DFT results

Formula & Space group & Case & Method & Remark & Result & measured \\
\hline
beta-AgI & P63mc & - & HSE06 & - & c$_{33}$ 37.9 GPa; c$_{44}$ 4.9 GPa; c$_{66}$ 5.3 GPa & C33 = 35.4 GPa (β, single crystal, 298 K, constant electric field), C44 = 3.7 GPa (wurtzite, 298 K), C66 = 3.99 GPa (wurtzite, 298 K) \\
kagome-staircase Ni$_{3}$V$_{2}$O$_{8}$ & - & - & vdW-DF3-opt2 & - & spin moment per Ni atom 1.44 Bohr magnetons & ordered moment = 2.28 μB (single crystal, for Ni, 0.1 K, single-crystal neutron diffraction) \\
Sc$_{3}$CrO$_{6}$ & No. 148 & - & vdW-DF3-opt2 & - & heat of formation -3.4 eV atom⁻¹ & - \\
Zn4Si2O7(OH)2·H2O & Imm2 & - & r2SCAN & - & unit-cell parameter a 8.423 Å; unit-cell edge length b 10.719 Å; unit-cell edge length c 5.089 Å & a = 8.367, b = 10.73, c = 5.115 Å (diffraction, on the paper's own axes) \\
InNbO4 & P2/c & - & optB88-vdW & - & V/N 12 A^3/atom & volume = 11.96 Å³/atom (diffraction) \\
Cr$_{2}$AlC MAX phase & No. 194 & - & vdW-DF-cx & - & bulk modulus 186 GPa & bulk modulus = 138 GPa (polycrystal, ultrasonic speeds of sound) \\
NdScO$_{3}$ & No. 62 & r2SCAN-optimized structure & PBE0 & 4f levels left out & theoretical band gap 6.9 eV & NdScO3 (Pnma): band gap = 5.52 eV (film, ellipsometry) \\
Rb2AgVS4 & Fddd & - & vdW-DF2 & - & unit-cell parameter a 6.055 Å; unit-cell edge length b 13.660 Å; unit-cell edge length c 23.453 Å & a = 5.82, b = 13.359, c = 23.184 Å (diffraction, on the paper's own axes) \\